First-principles data

According to PW91, B1 zirconium nitride has a calculated band gap E_g of 0.00 eV. As measured, ZrN (Fm-3m) has a band gap of 0 eV (a metal, no gap). According to DFT-PBEsol, CdAlGaS₄ in I-4 has a calculated band gap E_g of 2.42 eV. According to DFT-PBEsol, antifluorite rubidium sulfide (+2.25% uniaxial strain along [001], other dimensions held) has a calculated band gap E_g of 1.96 eV. According to HSE06@PBE, 2H-tin disulfide in P-3m1 (at 1.5 GPa) has a calculated band gap E_g of 1.83 eV. Experimentally, SnS2 (hexagonal, P-3m1) at ambient pressure has a band gap of 2.3 eV. At the vdW-DF-C09 level, Pt₃In in Pm-3m (on the lattice of Ag3In) shows a calculated band gap E_g of 0.00 eV. When unstrained Pt3In (Cu3Au type, Pm-3m) is measured, the band gap is 0 eV (a metal, no gap). According to DFT-r2SCAN, AgCuAl₃ in P3m1 has a calculated band gap E_g of 0.00 eV. According to DFT (LDA), SnGeSi₄ in I-4m2 has a calculated band gap E_g of 0.27 eV. According to GLLB-SC, BaClI in P4/nmm has a calculated band gap E_g of 6.18 eV. According to DFT-r2SCAN, NaNGeO in R3m (remark: doubtful) has a calculated band gap E_g of 0.85 eV. According to DFT-HSE06, 2H-silicon (+1.5% uniaxial strain along [11-20], other dimensions held) has a calculated band gap E_g of 0.82 eV. When unstrained Si (4-layer polytype, P63/mmc) is measured, the band gap is 1.2 eV (optical transmission). At the HSE06@PBE level, potassium antimonide in P6₃/mmc shows a calculated band gap E_g of 0.95 eV. Experimentally, K3Sb (P63/mmc) has a band gap of 1.1 eV (hexagonal, n-type photocathode). At the GW (G0W0@PBE) level, lithium niobite in P6₃/mmc (-1.5% biaxial strain in the (0001) plane) shows a calculated band gap E_g of 2.50 eV.